{"formula": "Nb2Co4AlGa", "sg": "P4/mmm", "case": "P4/mmm order with 67% unlike pairs", "xc": "r2SCAN", "cell volume per atom [Å³ per atom]": 13}
{"formula": "CoPtPdNi5", "sg": "P4/mmm", "case": "+1% uniaxial strain along [110]", "xc": "EAM (force field)", "cell volume per atom [Å³ per atom]": 12}
{"formula": "RbAg3Cl6", "sg": "Cmmm", "xc": "r2SCAN", "cell volume per atom [Å³ per atom]": 26}
{"formula": "Nb5W4", "sg": "I4/mmm", "case": "-1% biaxial strain in the (001) plane", "xc": "MACE-MPA-0 (machine-learned potential)", "cell volume per atom [Å³ per atom]": 17}
{"formula": "C12H8AgN5Te3", "sg": "C2", "xc": "rVV10", "remark": "doubtful: the cell isn't fully relaxed", "cell volume per atom [Å³ per atom]": 14}
{"formula": "Bi2Se3 (bismuth selenide)", "sg": "C2/m", "xc": "SevenNet-0+D3(BJ) (machine-learned potential)", "cell volume per atom [Å³ per atom]": 27, "observed": "Bi2Se3 (R-3m): volume 28.38 Å³/atom (diffraction)"}
{"formula": "ScGaGe", "sg": "Cmcm", "xc": "r²SCAN+rVV10", "cell volume per atom [Å³ per atom]": 18}
{"formula": "Cr4PdAlS8", "sg": "F-43m", "case": "spins parallel", "xc": "r2SCAN", "cell volume per atom [Å³ per atom]": 18}
{"formula": "Ag2Al2S3Te", "sg": "C2", "xc": "r2SCAN", "cell volume per atom [Å³ per atom]": 23}
{"formula": "GaBi5", "sg": "C2/c", "case": "at 6 GPa", "xc": "rev-vdW-DF2", "cell volume per atom [Å³ per atom]": 27}
{"formula": "Nb2Mn3Mo", "sg": "R-3m", "xc": "r²SCAN+rVV10", "remark": "doubtful", "cell volume per atom [Å³ per atom]": 15}
{"formula": "Sr2La2NiW2O12", "sg": "R-3m", "case": "at 10 GPa", "xc": "SevenNet-0 (machine-learned potential)", "cell volume per atom [Å³ per atom]": 12}
{"formula": "Cd2PtSn", "sg": "Cmc21", "case": "+1% uniaxial strain along [001]", "xc": "PET-OMat-S (machine-learned potential)", "cell volume per atom [Å³ per atom]": 22}
{"formula": "Ti3Cu4", "sg": "I4/mmm", "xc": "PET-OMat-S (machine-learned potential)", "cell volume per atom [Å³ per atom]": 14, "observed": "volume 13.86 Å³/atom (diffraction)"}
{"formula": "Au2Ag6P", "sg": "Immm", "xc": "BEEF-vdW", "cell volume per atom [Å³ per atom]": 18}
{"formula": "HBr3", "sg": "P21/m", "xc": "LDA", "cell volume per atom [Å³ per atom]": 24}